Computed values

r2SCAN meta-GGA gives Te substituting for Ni (site 2 of 2) in La4Ni3O8 (I4/mmm) (1 in 6) a lattice constant a of 4.020 Å, a lattice constant c of 26.28 Å, a mean distance from the doped site to its 4 nearest neighbours of 2.116 Å and a change in volume per atom of 4.458 %.
r2SCAN meta-GGA gives substitutional Mg on the Bi site (Mg_Bi) (site 1 of 3) in ordered Hf₀.₂₅Zr₀.₇₅Bi (Pmmn) (substitution level 1/16) a lattice constant a of 5.567 Å, a lattice constant b of 11.11 Å, a lattice constant c of 6.636 Å, a mean distance from the doped site to its 10 nearest neighbours of 3.268 Å and a change in volume per atom of -0.787 %.
r2SCAN meta-GGA predicts that W2MoSi5C8 (R3m) has a lattice constant a of 3.098 Å and a lattice constant c of 65.26 Å.
DFT (PBEsol) predicts that cobalt palladium arsenide (CoPd₅As) (P4/mmm) has a lattice constant a of 3.892 Å and a lattice constant c of 6.849 Å.
r2SCAN meta-GGA predicts that A15 Cr₃Pt has a lattice constant a of 4.636 Å. Experimentally, it has a = 4.706 Å (A15).
r2SCAN meta-GGA gives Y substituting for Ti in Ti3Ni4 (R-3) (1 in 12) a lattice constant a of 11.29 Å, a lattice constant c of 5.045 Å, a mean distance from the doped site to its 10 nearest neighbours of 2.789 Å and a change in volume per atom of 3.066 %.
r2SCAN meta-GGA predicts that intermetallic Ir₂RhPt (P4/mmm) has a lattice constant a of 3.856 Å and a lattice constant c of 3.854 Å.
r²SCAN+D3(BJ) gives substitutional Sc on the Zr site (Sc_Zr) (site 3 of 3) in Zr₃SSe₃Te₂ (P3m1) (substitution level 1/12) a lattice constant a of 3.824 Å, a lattice constant c of 18.73 Å, a mean distance from the doped site to its 6 nearest neighbours of 2.656 Å and a change in volume per atom of -1.641 %.
r2SCAN meta-GGA predicts that Heusler ScPd₂Ga has a lattice constant a of 6.337 Å. Measurements on it find a = 6.331 Å (polycrystal, Guinier powder XRD).
r2SCAN meta-GGA predicts that Ga substituting for Au in Ba2LaAu (P4mm) (1 in 8) has a lattice constant a of 3.990 Å, a lattice constant c of 10.81 Å, a mean distance from the doped site to its 12 nearest neighbours of 3.563 Å and a change in volume per atom of 0.429 %.
r2SCAN meta-GGA gives In₃Al₃As₂Sb₄ (Cm) a lattice constant a of 19.11 Å, a lattice constant b of 4.383 Å, a lattice constant c of 8.811 Å and a β of the conventional cell of 103.7 °.
r2SCAN meta-GGA gives substitutional O on the N site (O_N) in hafnium zirconium nitride (Hf₃ZrN) (Pm-3m) (substitution level 1/8) a lattice constant a of 4.509 Å, a mean distance from the doped site to its 6 nearest neighbours of 2.280 Å and a change in volume per atom of -0.024 %.
DFT (PBEsol) predicts that Cu substituting for Ni in Ni3In (P63/mmc) (1 in 18) has a lattice constant a of 5.273 Å, a lattice constant c of 4.173 Å, a mean distance from the doped site to its 12 nearest neighbours of 2.609 Å and a change in volume per atom of 0.319 %.
DFT (PBEsol) gives manganese iron selenide (MnFe₃Se₄) (P-42m) a lattice constant a of 5.330 Å and a lattice constant c of 5.297 Å.
r2SCAN meta-GGA gives barium palladium bismuth phosphide (BaPd₄BiP₂) (P4/mmm) a lattice constant a of 4.188 Å and a lattice constant c of 9.778 Å.
r2SCAN meta-GGA gives substitutional Mn on the vanadium site (Mn_V) in tantalum niobium vanadium nitride (Ta₂NbVN₄) (P-6m2) (substitution level 1/4) (remark: doubtful) a lattice constant a of 2.919 Å, a lattice constant c of 11.27 Å, a mean distance from the doped site to its 6 nearest neighbours of 2.210 Å and a change in volume per atom of 1.004 %.
r2SCAN meta-GGA gives intermetallic Sc₃Ga (Pm-3m) a lattice constant a of 4.376 Å.
r2SCAN meta-GGA predicts that substitutional Ru on the Rh site (Ru_Rh) in intermetallic Hf₃RhCu₂Al₃ (P31m) (substitution level 1/6) has a lattice constant a of 6.474 Å, a lattice constant c of 4.057 Å, a mean distance from the doped site to its 9 nearest neighbours of 2.622 Å and a change in volume per atom of 0.070 %.
r2SCAN meta-GGA gives substitutional Cd on the Tl site (Cd_Tl) (site 1 of 2) in rubidium lanthanum thallium iodide (RbLaTl₂I₆) (R3) (substitution level 1/6) a lattice constant a of 8.654 Å, a lattice constant c of 23.14 Å, a mean distance from the doped site to its 6 nearest neighbours of 3.316 Å and a change in volume per atom of -1.794 %.
r²SCAN+D3(BJ) gives substitutional Cl on the S site (Cl_S) (next to 3 Hf) in HfTaS₂Se₂ (P3m1) (substitution level 1/8) a lattice constant a of 3.547 Å, a lattice constant c of 12.19 Å, a mean distance from the doped site to its 3 nearest neighbours of 2.625 Å and a change in volume per atom of -0.122 %.
r2SCAN meta-GGA gives substitutional Nb on the Zr site (Nb_Zr) in intermetallic MgZrAuAg (F-43m) (substitution level 1/8) a lattice constant a of 6.678 Å, a mean distance from the doped site to its 8 nearest neighbours of 2.839 Å and a change in volume per atom of -0.769 %.
r2SCAN meta-GGA predicts that substitutional Si on the Sn site (Si_Sn) in intermetallic Rh₇Sn (Fm-3m) (substitution level 1/4) has a lattice constant a of 7.678 Å, a mean distance from the doped site to its 12 nearest neighbours of 2.647 Å and a change in volume per atom of -1.535 %.
r2SCAN meta-GGA gives intermetallic Ti₂Ta₄Nb (P-1) a lattice constant a of 2.849 Å, a lattice constant b of 7.129 Å, a lattice constant c of 7.183 Å, a density of 12.17 g/cm³, a mean distance to the nearest neighbour of 2.802 Å and a shortest distance between two atoms of 2.793 Å.
DFT (PBEsol) predicts that monazite-type CaSeO₄ has a lattice constant a of 6.677 Å, a lattice constant b of 7.078 Å and a lattice constant c of 8.289 Å. In experiments on CaSeO4 (P21/c), b = 7.05 Å (powder diffraction, on the paper's own axes).